Calculated properties

We ran r2SCAN+D4 on BiHgO₃ (space group R3, #146) and found that its formation energy per atom is -0.79 eV per atom.
We ran r2SCAN+rVV10 on Li₃Ba₂Sb₄ (space group Ibam, #72) and found that its mean atomic volume is 29.2 Å^3/atom.
When MgRhPb (space group Pnma) is calculated with r²SCAN, the B0 is 91 GPa.
When NaZnN (space group Cmme, #67) is calculated with r2SCANh, the formation energy per atom is -0.07 eV per atom.
When AgBiTe₂ (silver bismuth telluride) (space group R3m, #160) is calculated with r2SCAN+rVV10, the formation energy per atom is -0.17 eV per atom.
We ran r²SCAN on LuPt₂O₄ (space group I4₁/a, #88) and found that its density is 12.76 g/cm3, its energy above the convex hull of competing phases is 29 meV/atom, its cohesive energy of the solid is 5.66 eV per atom and its density of states at the Fermi level is 0.23 per eV per atom.
When FeMoO4 (space group I-4m2) is calculated with r2SCAN+U, the mean atomic volume is 26.4 Å^3/atom.
We ran r2SCAN+rVV10 on YOsIrSi (space group F4̄3m, #216) and found that its mean atomic volume is 15.8 Å^3/atom.
We ran r2SCAN+rVV10 on Mo2Te3Se (space group R3m) and found that its density is 7.36 g/cm3, its energy above the convex hull of competing phases is 11 meV/atom and its cohesive energy of the solid is 4.11 eV per atom.
When Ho₃Hf₂B₁₀ (space group P6/mmm, #191) is calculated with GGA-PBE (remark: 4f levels left out), the calculated bandgap is 0.00 eV.
Measurements on SmOBr (P4/nmm) find a formation enthalpy of -941.3 kJ/mol (with estimated heat capacities, at 298 K, by Knudsen effusion). When SmOBr (samarium oxybromide) (space group P4/nmm, #129) is calculated with optB86b-vdW, the formation energy per atom is -3.04 eV per atom.
When NaSr2ReO6 (space group P21/c) is calculated with G₀W₀@r2SCAN, the min. Eg^dir (G0W0, r2SCAN start) is 4.31 eV and the difference between the direct and fundamental band gaps (G0W0 from r2SCAN) is 0.09 eV.
When Hf₂Ni₂Sn (space group Ama2, #40) is calculated with r²SCAN, the mean atomic volume is 17.8 Å^3/atom.
We ran r2SCAN+rVV10 on K₂BiBr₆ (space group P2₁/c, #14) and found that its mean atomic volume is 33.3 Å^3/atom.
We ran r²SCAN on Au₂Ga₂Bi (space group P6₃/mmc, #194) and found that its B0 is 83 GPa.
When Ag₂PtCl₆ (silver hexachloroplatinate) (space group Fm3̄m, #225) is calculated with r2SCAN+rVV10, the formation energy per atom is -0.56 eV per atom.
We ran r²SCAN on NbOsB (space group P6̄2m, #189) and found that its mean atomic volume is 12.3 Å^3/atom.
We ran GGA-PBE on AgBiI₄ (silver bismuth tetraiodide) (space group Imma, #74) and found that its mean atomic volume is 42.5 Å^3/atom.
When HfPdGe (space group F-43m) is calculated with r²SCAN, the density is 10.46 g/cm3 and the cohesive energy of the solid is 5.56 eV per atom.
When Ba₅Ni₅F₂₉ (space group P1, #1) is calculated with r2SCAN+U, the mean atomic volume is 16.2 Å^3/atom.
We ran r²SCAN on TaCo₂B₄ (space group P4₂/nmc, #137) and found that its density is 9.70 g/cm3, its cohesive energy of the solid is 6.48 eV per atom and its density of states at the Fermi level is 0.318 per eV per atom.
We ran r²SCAN on V₂SiB₂ (space group P6₃/mmc, #194) and found that its density is 5.01 g/cm3, its energy above the convex hull of competing phases is 84 meV/atom, its cohesive energy of the solid is 5.95 eV per atom and its density of states at the Fermi level is 0.43 per eV per atom.
When Cu₃O₄ (space group Fm3̄m, #225) is calculated with r²SCAN, the density is 4.83 g/cm3, the cohesive energy of the solid is 3.78 eV per atom and the density of states at the Fermi level is 0.304 per eV per atom.
We ran r2SCAN+U on VO (space group R3m) and found that its net magnetization is 0.00 μ_B/atom.